At the derived from Boltzmann transport at a constant relaxation time (r²SCAN's bands fitted to HSE06's, with spin-orbit coupling), and from Boltzmann transport with scattering in proportion to the density of states (r²SCAN's bands fitted to HSE06's, with spin-orbit coupling) level, tetragonal GeLa2S in I4_1/amd, #141 (temperature: 300, bands: hse06) shows a Seebeck coefficient without doping at 300 K on which both models agree of -4 μV/K.
At the Boltzmann equation in PET-MAD, on a structure that the potential relaxed and DFT didn't level, tetragonal As2CdSi5 in P-4m2, #115 (temperature: 300) shows a mean lattice thermal conductivity at 300 K by the Boltzmann equation in a learned potential of 12.31 W/(m K), a mean lattice thermal conductivity with one isotope of each element at 300 K by the Boltzmann equation in a learned potential of 12.62 W/(m K), a mean width of the phonons, as a share of their frequency, at 300 K by the Boltzmann equation in a learned potential of 0.65 %, a share of the lattice thermal conductivity that is tunnelling between modes at 300 K by the Boltzmann equation in a learned potential of 0.77 %, a share of the heat-carrying phonons' scattering that is by four-phonon collisions at 300 K by the Boltzmann equation in a learned potential of 8.9 % and a free path beyond which half of the heat is carried at 300 K by the Boltzmann equation in a learned potential of 52.2 nm.
At the r²SCAN's bands fitted to HSE06's (with spin-orbit coupling) level, orthorhombic GeN2SeSr6 in Pmn2_1, #31 (temperature: 600, bands: hse06, carriers: holes, doping: 19) shows a band gap of the bands used, in HSE06 with spin-orbit coupling of 0.78 eV.
According to DFT (r2SCAN), HgSi3C3 in Pm-3n has a density of 6.42 g/cm³, an energy above competing phases of 492 meV/atom and a cohesive energy of 5.09 eV/atom.
At the r²SCAN+U level, trigonal F3LiMn in P3c1, #158 (remark: the magnetic order is undecided) shows a largest atomic moment of 4.24 μB, a magnetisation of 0.34 T and a lead of parallel spins over the best other order of -10 meV per magnetic atom.
At the DFT (r2SCAN) level, trigonal CMg6ScTi2 in P-3m1, #164 (remark: the magnetic order is undecided) shows a net magnetic moment of 0.0 μB per atom.
According to hybrid DFT (HSE06), orthorhombic K3N3W in Cmcm, #63 has a calculated least direct gap of 2.58 eV.
At the r²SCAN+rVV10 level, the (01-12) surface of rhombohedral H4ScTi in R-3m, #166 shows a surface energy of 1.3 J/m².
According to DFT (r2SCAN), triclinic N8Ta3Ti4 in P-1, #2 has a calculated band gap of 0.0 eV.
According to DFT (r2SCAN), the (001) surface of tetragonal C2MoTi in I4_1/amd, #141 has a surface energy of 1.3 J/m².
According to GW (G0W0@r²SCAN), orthorhombic CdCsDySe3 in Cmcm, #63 (start: r²SCAN) (remark: 4f levels left out) has a calculated band gap of 3.7 eV. In the lab, CdCsDySe3 (Cmcm) shows a band gap of 2.57 eV (single crystal, (010) face).
At the DFT (r2SCAN) level, YFe3IrAs12 in R-3 shows a net magnetic moment of 0.0 μB per atom.
According to DFT (r2SCAN), MgAg3 in Pmmn has a shear modulus of 28 GPa and a Young's modulus of 76 GPa.
At the r²SCAN+rVV10 level, rhombohedral antimony triselenide in R-3m, #166 shows a volume of 27 Å³ per atom. In experiments on Sb2Se3 (Pnma), the volume is 27.09 Å³/atom (diffraction).
At the DFT (r2SCAN) level, the (101) surface of monoclinic As7GeSi8 in P2/m, #10 shows a surface energy of 0.2 J/m².
At the DFT (PBEsol) level, tetragonal dizirconium carbide in P4_2/mnm, #136 shows a formation energy of -0.6 eV per atom.
According to DFT (PBEsol), Pd7AuGe in Imm2 has a formation energy of -0.2 eV per atom.
At the an index that was given by hand level, CaAl2Si2 in P-3m1 (gap: HSE06, wavelength: 365, period: 100, width: 30, height: 150) (remark: with an index that was given by hand) shows a wire-grid transmittance at 365 nm of 58 %, a film's refractive index n at 365 nm of 4.02 and a film's extinction coefficient k at 365 nm of 2.49.
At the hybrid DFT (HSE06) level, cubic Be4SSe3 in P-43m, #215 shows a formation energy of -1.0 eV per atom.
According to DFT (r2SCAN), tetragonal As4MgTb4Te in I-4, #82 has a density of 7.16 g/cm³, an energy above competing phases of 52 meV/atom and a states at Fermi level of 0.05 per eV per atom.
At the DFT (r2SCAN) level, cubic GaNiV in F-43m, #216 shows a bulk modulus of 166 GPa.
According to r²SCAN+rVV10, rhombohedral As4BrPrSr2Y2 in R-3m, #166 has a density of 5.19 g/cm³ and an energy above competing phases of 28 meV/atom.
At the DFT (r2SCAN) level, rhombohedral Al6BeCa3O13 in R3m, #160 shows a formation energy of -3.2 eV per atom.
At the r²SCANh level, monoclinic O4PoTi in C2/c, #15 (remark: without LO-TO splitting) shows a highest zone-center phonon frequency of 702 cm⁻¹.
According to DFT (r2SCAN), TiO2 in C2 has a volume of 13 Å³ per atom. In the lab, TiO2 (P42/mnm) shows a volume of 10.41 Å³/atom (diffraction).
At the DFT (r2SCAN) level, triclinic hafnium titanate in P-1, #2 shows a lattice thermal conductivity in its best direction at 300 K by the Boltzmann equation in r2SCAN of 6.23 W/(m K).
According to hybrid DFT (HSE06), rhombohedral Au3S3Sb in R3c, #161 has a calculated least direct gap of 2.32 eV.
At the HSE06, on the structure from r²SCAN level, triclinic B4CaHgO10Sr2 in P-1, #2 shows an electronic permittivity in HSE06 of 2.87.
According to r²SCAN+rVV10, trigonal Ga2InP3 in P3m1, #156 has a formation energy of -0.4 eV per atom.
According to r²SCAN+rVV10, orthorhombic AgAsGeO5 in Pna2_1, #33 has a calculated least direct gap of 1.75 eV.
According to r²SCAN+rVV10, the (312) surface of tetragonal digallium pentatelluride in P4/mcc, #124 (remark: perhaps lowered by a distortion) has a surface energy of 0.3 J/m².
At the DFT (r2SCAN) level, the (01-18) surface of Sc2B2O in R-3m shows a work function of 3.3 eV.